First-principles data

When tetragonal Cr₂Nb₃O₁₀ (space group P4₂/mnm, tetragonal) is calculated with r2SCAN+U, the rigidity modulus is 112 GPa and the Young modulus is 290 GPa.
When orthorhombic Fe₅Co₃Al₂₀ (space group Amm2, orthorhombic) is calculated with DFT (r2SCAN), the rigidity modulus is 86 GPa and the Young modulus is 210 GPa.
We ran r2SCAN+U on rhombohedral MnFeSc₂O₆ (space group R3m, rhombohedral) and found that its rigidity modulus is 66 GPa and its Young modulus is 177 GPa.
When VZn2 (space group P6/mmm) is calculated with r2SCAN+D4, the rigidity modulus is 78 GPa and the Young modulus is 189 GPa.
We ran DFT (r2SCAN) on cubic MoMn₃C (space group Pm-3m, cubic) and found that its rigidity modulus is 138 GPa and its Young modulus is 338 GPa.
We ran DFT (r2SCAN) on monoclinic Cu₅MgO₈ (space group P2₁/c, monoclinic) and found that its rigidity modulus is 51 GPa and its Young modulus is 133 GPa.
We ran DFT (r2SCAN) on orthorhombic Zr₃CoC (space group Cmcm, orthorhombic) and found that its rigidity modulus is 71 GPa and its Young modulus is 182 GPa.
We ran DFT (r2SCAN) on cubic Ni₇Ge (space group Fm-3m, cubic) and found that its rigidity modulus is 95 GPa and its Young modulus is 247 GPa.
When monoclinic Ni₇Fe₁₀TiO₂₄ (space group C2/m, monoclinic) is calculated with DFT (r2SCAN), the rigidity modulus is 77 GPa and the Young modulus is 205 GPa.
When triclinic Mn₂SiO₅ (space group P-1, triclinic) is calculated with r2SCAN+U, the rigidity modulus is 71 GPa and the Young modulus is 181 GPa.
We ran DFT (r2SCAN) on tetragonal TiBe₆ (space group I4/mmm, tetragonal) and found that its rigidity modulus is 102 GPa and its Young modulus is 240 GPa.
We ran DFT (r2SCAN) on hexagonal Re₃FeIr₂ (space group P-6m2, hexagonal) and found that its rigidity modulus is 175 GPa and its Young modulus is 447 GPa.
In the lab, Fe2O3 (R-3c) shows a Young's modulus of 228 GPa (298 K). In the lab, Fe2O3 (hematite, R-3c) shows a shear modulus of 91 GPa (298 K). When orthorhombic Fe₂O₃ (space group I2₁2₁2₁, orthorhombic) is calculated with r2SCAN+U, the rigidity modulus is 67 GPa and the Young modulus is 179 GPa.
We ran r2SCAN+U on triclinic SrV₄O₁₀ (space group P-1, triclinic) and found that its rigidity modulus is 46 GPa and its Young modulus is 119 GPa.
When tetragonal MnPd₄ (space group I4/m, tetragonal) is calculated with DFT (r2SCAN), the rigidity modulus is 54 GPa and the Young modulus is 146 GPa.
We ran DFT (r2SCAN) on rhombohedral Ta₂Re₂C₃ (space group R-3m, rhombohedral) and found that its rigidity modulus is 90.6 GPa and its Young modulus is 248 GPa.